Calculated properties

When MnCoNiSb (space group F-43m) is calculated with GGA-PBE, the maximum magnetic moment on an individual atom is 3.42 Bohr magnetons, the μ$_{0M}$ is 0.97 T, the abs((N_↑ − N_↓)/(N_↑ + N_↓)) at E$_F$ is 48 % and the lowest energy among non-FM spin configurations, referenced to FM is 18 meV per magnetic atom. We ran r²SCAN+U+rVV10 on Cs2MnBr4 (space group Cmc21) (remark: the magnetic order is undecided) and found that its maximum magnetic moment on an individual atom is 4.38 Bohr magnetons, its μ$_{0M}$ is 0.20 T and its lowest energy among non-FM spin configurations, referenced to FM is 0.0 meV per magnetic atom. When wurtzite ZnS is calculated with G0W0@r²SCAN, before the exciton, the one-shot GW bandgap before subtracting the exciton binding energy is 3.76 eV. When tetragonal LuNi (space group I4$_1$/amd) is calculated with r²SCAN, the mass density is 10.49 g/cm³, the energy relative to competing phases is 11 meV atom⁻¹, the atomization energy per atom is 4.93 eV atom⁻¹ and the Fermi-level density of states is 0.69 per eV per atom. We ran GGA-PBE on tetragonal KNiFeF$_6$ (space group P4$_2$/mmc) and found that its E$_{form}$ is -2.19 eV atom⁻¹. We ran r²SCAN+rVV10 on PdTa2S6 (space group C2/m) and found that its calculated electronic band gap is 0.00 eV. When PdTa2S6 (C2/m) is measured, the band gap is 0.82 eV (nanostructure, 3 layers). We ran r²SCAN on orthorhombic Hf$_5$Rh$_2$In$_4$ (space group Pbam) and found that its calculated electronic band gap is 0.00 eV. When trigonal Si$_{16}$Sb$_8$As$_{30}$Te$_9$ (space group P$\bar{3}$) is calculated with HSE, the calculated electronic band gap is 0.45 eV. We ran r²SCAN on tetragonal Li$_3$Rh$_2$In$_3$ (space group I$\bar{4}$2d) and found that its cell volume per atom is 16.3 Å^3/atom. When tetragonal Mn$_4$CuAu (space group P4/mmm) is calculated with r²SCAN, the cell volume per atom is 14.5 Å^3/atom. When rhombohedral LaPtH$_6$ (space group R$\bar{3}$m) is calculated with r²SCAN, the net spin moment is 0.00 μ_B/atom. When CaAl2Si2O8 (space group P21) is calculated with r²SCAN, the ε$_{elec}$ from r2SCAN is 2.54.